Relaxed structures from a DFT study of Ge on S's site in CdS (P63mc)

They can include metastable forms and reference structures, such as a clean host or a free molecule. Learned potentials proposed many of the starting structures, and made any amorphous part.

A periodic cell (Cd24GeS23, charge +3, atomic moments summing to 0.5 μB), relaxed in r2SCAN+rVV10 with forces of up to 0.13 eV/Å left:
48
Lattice="8.2872 0 -6.7361 -4.1436 7.1769 -6.7361 4.1436 7.1769 6.7361" pbc="T T T"
Cd 4.14 4.744 -10.008
Cd 1.606 8.102 -9.948
S 4.113 4.768 -7.509
S 2.046 8.302 -7.531
S 6.163 8.345 -7.487
Cd 4.079 9.553 -6.762
Cd 2.04 5.908 -6.654
Cd 6.164 5.933 -6.698
Cd 8.202 9.587 -6.674
Cd 6.204 13.106 -6.708
S 4.125 2.452 -4.225
S -2.096 5.91 -4.193
S 6.221 5.981 -4.188
S 4.079 9.563 -4.247
S 8.187 9.558 -4.171
S -0.168 9.722 -4.225
S 6.257 13.106 -4.199
S 2.018 6.002 -4.129
Cd -0.011 4.729 -3.366
Cd 4.137 4.83 -3.365
Cd 2.07 8.396 -3.373
Cd 10.228 8.4 -3.395
Cd 6.112 8.373 -3.342
Cd 4.194 11.893 -3.329
Cd 8.245 4.972 -3.228
Cd 0.205 12.107 -3.221
Cd -1.696 8.063 -3.127
S 10.223 8.284 -0.864
S 1.986 8.481 -0.86
S 2.088 1.141 -0.821
S -0.006 4.79 -0.775
S 4.176 4.79 -0.843
S 8.278 4.756 -0.795
S 6.133 8.365 -0.823
S 4.141 11.928 -0.809
S -0.012 11.96 -0.77
Cd -0.087 2.306 -0.669
Cd 2.127 6.089 -0.246
Cd 4.16 2.402 -0.096
Cd 6.22 6.002 0.004
Cd 4.101 9.561 0.05
Cd 8.19 9.553 -0.023
Cd 2.09 13.099 0.013
Ge 1.74 3.575 1.736
S 2.169 5.879 2.414
S 6.336 5.996 2.525
S 4.09 9.491 2.61
Cd 6.235 8.368 3.345

A periodic cell (Cd24GeS23, charge +3, atomic moments summing to 0.5 μB), relaxed in r2SCAN+rVV10:
48
Lattice="8.2872 0 -6.7361 -4.1436 7.1769 -6.7361 4.1436 7.1769 6.7361" pbc="T T T"
Cd 1.712 8.159 -10.005
S 2.097 8.307 -7.57
S 4.116 4.765 -7.529
S 6.175 8.362 -7.471
Cd 2.05 5.916 -6.678
Cd 6.164 5.941 -6.73
Cd 4.1 9.554 -6.726
Cd 8.231 9.58 -6.664
Cd 6.206 13.098 -6.689
S -0.176 9.724 -4.251
S 4.172 2.467 -4.247
S -2.134 5.963 -4.215
S 1.994 6.002 -4.154
S 6.193 5.982 -4.213
S 8.199 9.515 -4.158
S 4.054 9.577 -4.22
S 6.275 13.107 -4.188
Cd 2.117 1.23 -3.412
Cd -0.06 4.752 -3.399
Cd 4.11 4.839 -3.365
Cd 10.251 8.338 -3.395
Cd 2.054 8.373 -3.351
Cd 6.092 8.372 -3.343
Cd 4.202 11.912 -3.315
Cd 8.299 11.89 -3.293
Cd 8.205 5.063 -3.173
Cd 0.23 12.114 -3.206
Cd -1.849 8.135 -3.14
S 10.256 8.272 -0.852
S 2.113 1.156 -0.839
S -0.04 4.795 -0.826
S 4.158 4.795 -0.842
S 8.266 4.755 -0.759
S 6.143 8.362 -0.824
S 1.997 8.455 -0.84
S 4.141 11.932 -0.799
S -0.013 11.952 -0.762
Cd -0.063 2.32 -0.623
Cd 2.079 6.05 -0.232
Cd 4.21 2.397 -0.142
Cd 8.213 9.549 -0.05
Cd 6.195 6 0.017
Cd 2.088 13.124 -0.01
Cd 4.11 9.56 0.054
Ge 1.751 3.425 1.857
S 2.128 5.781 2.43
S 6.344 6.017 2.534
S 4.085 9.49 2.611
